First-principles data

According to PET-OMat-S (machine-learned potential), NiCuGe2 (nickel copper germanide) (Pnnm) (remark: without LO-TO splitting) has an ω_max(Γ) of 299 cm^-1.
According to GGA-PBE, ordered Sc0.5Al0.5N (P4/mmm) (remark: without LO-TO splitting) has an ω_max(Γ) of 631 cm^-1.
According to SevenNet-l3i5 (machine-learned potential), InAl5N2As4 (Pmm2) (remark: doubtful: it relaxed to a cell whose proportions differ from the given one's by over 8%; without LO-TO splitting) has an ω_max(Γ) of 481 cm^-1.
According to optB86b-vdW, γ-CuBr (F-43m) (+2% [111] uniaxial strain, lateral dimensions fixed) (remark: without LO-TO splitting) has an ω_max(Γ) of 127 cm^-1. As measured, unstrained CuBr (F-43m) has a highest zone-centre phonon of 135 cm⁻¹ (77 K, inelastic neutron scattering).